crystal; symmetry; case; experimental value; method; remark; calculated min. direct gap [eV]
Ge2BiSbS5; #8; -; -; HSE03; -; 0.420
Al2B2N3P; #156; -; -; DFT (PBEsol); -; 1.222
SnPtS4; #10; -; -; HSE06@PBE; -; 1.690
SrSc2HfO6; #123; -; -; GW (G0W0 from PBE); -; 2.709
PbMgI4; #166; -; -; HSE06@PBE; -; 2.675
Al5InAs3P3; #1; uniaxial strain ∥ [100]: +3.6%; -; DFT (PBE); -; 1.663
Rb2AgSbCl6; Fm-3m; -; -; HSEsol; -; 3.205
MgGeN2; #166; (0001)-plane biaxial strain: +2%; MgGeN2 (Pna21): band gap = 4.28 eV (film, optical transmittance); GW (G0W0 from PBE); -; 3.620
In2AuCl3; #164; 3 GPa; -; GW (G0W0 from PBE); -; 1.675
ZnTe; P6222; -; ZnTe (F-43m): band gap = 2.2 eV (approximate); GW (G0W0 from PBE); -; 1.171
Bi2ZrWO8; #5; (010)-plane biaxial strain: +1.2%; -; DFT (PBE); -; 2.218
ScAlN2; P3m1; on the lattice of InAlN2; -; HSE03; -; 4.078
ordered Sn0.5Si0.5O2; #113; keeping the SnGeO4 lattice; -; HSE06@PBE; -; 2.576
ZnSnO3; #13; (001)-plane biaxial strain: -1%; unstrained ZnSnO3 (R-3): optical gap = 3.7 eV (at an unstated temperature, by optical absorption); HSEsol; -; 0.805
Bi2Sb2Se3Te3; #160; uniaxial strain ∥ [1-100]: +2%; -; PBE+D3(BJ); -; 0.196
ordered In0.5Sc0.5N; #156; -; -; GW (G0W0 from LDA); -; 2.325
ScLiZr2O6; #121; -; -; RPBE; -; 3.308
BAl3As4; #38; (100)-plane biaxial strain: +1.5%; -; DFT (LDA); -; 0.272
LiSbO2; #156; 1 GPa; -; DFT (LDA); doubtful; 0.506
Ba2ZrTiO6; #225; -3.6% strain along the [001] axis, no transverse cell relaxation; -; DFT (PBE); -; 2.332
SnTi3N4Cl4; #35; -; -; HSE03; -; 2.099
GeSi2O6; #21; (010) plane strained biaxially by +3%, remaining dimensions unchanged; -; HSE06@PBE; -; 6.212
Sr3ZrHfTiO9; Amm2; -; -; rev-vdW-DF2; -; 2.848
WMoTeSe3; #1; +2% strain along the [001] axis, no transverse cell relaxation; -; HSE06@PBE; -; 1.542